When Mn3AuZn4 in Cmmm is calculated with DFT-PBEsol, the theoretical density is 9.603 g/cm3, the average distance from each atom to its closest neighbor is 2.610 Å, the cell parameter a is 7.290 Å, the lattice parameter b is 7.800 Å, the unit-cell edge length c is 3.791 Å and the average distance from the Au site to its 12 nearest neighbors is 2.699 Å. We ran DFT-PBE on Pb2ZrTiO6 in P4/mmm (cell parameters taken from Ba2ZrTiO6) and found that its average distance from each atom to its closest neighbor is 2.189 Å and its average distance from the Pb site to its 12 nearest neighbors is 2.929 Å. Experiment gives SnSSe (alloy, P-3m1) a band gap of 1.59 eV (nanostructure, diffuse reflectance). When SnSSe in Cm (+1.6% biaxial strain parallel to (001), zero out-of-plane strain) is calculated with PBE+D3(BJ), the calculated E_g is 0.71 eV. We ran DFT (LDA) on TlTiOSe in Pmm2 and found that its heat of formation is -1.45 eV per atom. When NbW3Se8 in P-6m2 is calculated with LAK, the calculated E_g is 0.00 eV. We ran DFT-PBE on Cu2CoAl in P-3m1 and found that its electronic density of states near the Fermi level (within about 0.4 eV) is 0.689 states/eV per atom and its largest atomic spin magnetic moment is 1.710 μB. We ran DFT (r2SCAN) on ScTaO4 in Cmc21 (+2.4% strain along [100], no Poisson relaxation) and found that its strain energy E_s is 6.032 meV per atom and its uniaxial tensile stress (negative in compression) is 6.683 GPa. We ran rSCAN on InGaAlSb3 in P3m1 and found that its mean atomic volume is 31.2 Å^3/atom. We ran PET-OMat-S (machine-learned potential) on TaNbAs2 in Pmm2 and found that its heat of formation is -0.59 eV per atom. Measurements on unstrained CoAl (B2, Pm-3m) find a Young's modulus of 294 GPa. We ran DFT-PBEsol on B2 CoAl (cell parameters taken from CoFe) (remark: doubtful) and found that its electronic density of states near the Fermi level (within about 0.2 eV) is 0.382 states/eV per atom, its arithmetic mean of the Voigt and Reuss shear moduli is 136.0 GPa, its VRH Young's modulus is 337.6 GPa and its c11 is 353.2 GPa. When SrMn2BiO6 in I4mm (-2.4% axial strain in the [100] direction) is calculated with MACE-MPA-0 (machine-learned potential), the strain energy E_s is 4.200 meV per atom and the uniaxial tensile stress (negative in compression) is -4.626 GPa. We ran r2SCAN+D3(BJ) on orthorhombic SiS2 in Ibam and found that its calculated minimum vertical band gap is 3.493 eV.